Crystal	Symmetry	System	Theory	Remark	Result	measured
Ni6GaSi	P4/mmm	Co substituting for Ni (next to 4 Ga and 8 Ni), 1 in 24	DFT (PBEsol)	-	energy of substitution 0.45 eV	-
BN	F-43m	(110) surface, 10.3 Å film	DFT (PBEsol)	-	valence band maximum below the vacuum level 6.65 eV	-
TiHfSi2	Pmc2_1	-	rSCAN	-	N(E) within ~0.4 eV of EF 0.318 states/eV per atom	-
NbTa4C5	C2/m	neutral H interstitial defect, 30-atom supercell, referenced to the pure elements	AM05	doubtful: it includes the strain energy of another functional's geometry	formation energy E_f 1.89 eV	-
SnGeSi8	R3m	Al atom occupying a Sn lattice site, 1/4 substitution	DFT (PBE)	-	energy of substitution -0.26 eV	-
MoTaS2Se2	P-6m2	neutral Mo monovacancy, periodic cell with 24 atoms	rev-vdW-DF2	-	N(E) within ~0.4 eV of EF 0.670 states/eV per atom	-
Pb2Mg2Ba	P4/nmm	-	PET-OMat-S (machine-learned potential)	-	V/N 31.4 Å3/atom	volume = 30.27 Å³/atom (diffraction)
BiSbTe	P3m1	(11-20) surface, 6.6 Å film	DFT (PBEsol)	-	specific surface energy 0.42 J/m²	-
MoZrN2	P3m1	neutral N monovacancy, -0.5% biaxial epitaxial strain on (0001) (ordered-phase indexing), 36-atom simulation cell	DFT (PBEsol)	-	mean outward displacement of first-shell atoms from the defect site -0.010 Å; maximum change in position of a host atom 0.121 Å	-
Fe2BaPAs	I4mm	Sr atom occupying a Ba lattice site, 1/5 substitution	r2SCAN meta-GGA	-	N(E) within ~0.4 eV of EF 0.637 states/eV per atom	-
AuK2RbO	P4/mmm	-	MACE-MPA-0 (machine-learned potential)	-	Voigt–Reuss–Hill shear modulus 10.45 GPa; VRH Young's modulus 25.78 GPa; highest phonon frequency at q = 0 for the cell used in the calculation 199.4 cm^-1; νH 0.234; longitudinal wave speed cL in a polycrystal 2.728 km/s; isotropic aggregate VS 1.607 km/s	-
GaBaLiF6	P312	neutral H interstitial defect, periodic cell with 27 atoms	DFT (PBE)	-	maximum change in position of a host atom 0.030 Å	-
In2BAs3	P3m1	(11-20) surface, 6.0 Å film	DFT (PBEsol)	-	valence band maximum below the vacuum level 4.60 eV	-
BiSb3Se3Te3	Cm	Ti substituting for Sb (site 1 of 3), 1 in 9	PBE+D3(BJ)	-	energy of substitution -1.26 eV	-
CuSr2O3	Immm	neutral O monovacancy (next to 1 Cu), 30-atom supercell, referenced to the pure elements	DFT (PBE)	-	formation energy E_f 3.59 eV	-
alpha-AlF3	R-3c	neutral H interstitial defect, 32-atom simulation cell, Al-rich chemical potentials	DFT-LDA	doubtful: it includes the strain energy of another functional's geometry	formation energy E_f 2.65 eV	-